Calculated properties

| formula | symmetry | system | theory | result | observed |
|---|---|---|---|---|---|
| WMoO6 | P21 | +2% biaxial strain in the (001) plane | DFT-PBEsol | average volume per atom 14.3 Å3/atom | - |
| SnSe2 (tin(IV) selenide) | - | isolated sheet | DFT-PBEsol | conduction-band effective mass 0.31 m_e | - |
| SrPbTi2O6 | I-42m | at 16 GPa | DFT-PBEsol | average volume per atom 11.1 Å3/atom | - |
| BaHfGeCl | R3m | - | DFT-PBE | formation energy -0.79 eV atom⁻¹ | - |
| W5Co3Pt2 | P4/mmm | +1.5% [001]/[100] shear strain | PET-OMat-S (machine-learned potential) | strain energy 1.603 meV per atom; shear stress 2.428 GPa | - |
| NaCl-type indium(III) arsenide | - | - | DFT-PBEsol | density of electronic states g(E) within roughly 0.2 eV on either side of the Fermi level 0.565 states/eV per atom; average Fermi velocity 8.437 10⁵ m/s | - |
| ε-cobalt monosilicide | - | - | DFT-PBE | incompressibility 219 GPa | bulk modulus = 207 GPa |
| LiCuS | F-43m | - | PET-OMat-S (machine-learned potential) | average volume per atom 14.2 Å3/atom | - |
| Bi2Te3 (bismuth(III) telluride) | R-3m | - | GFN1-xTB (tight binding) | average volume per atom 30.3 Å3/atom | volume = 33.87 Å³/atom (diffraction) |
| ordered PtSi0.25Ge0.75 | Pm | (010) in-plane biaxial strain of -1% | MACE-MPA-0 (machine-learned potential) | average volume per atom 16.3 Å3/atom | - |
| AgSnN | P63mc | - | DFT-PBEsol | average volume per atom 16.2 Å3/atom | - |
| PtCo3GeSi3 | Pm | - | DFT-PBE | density of states at the Fermi level 0.315 states/eV per atom | - |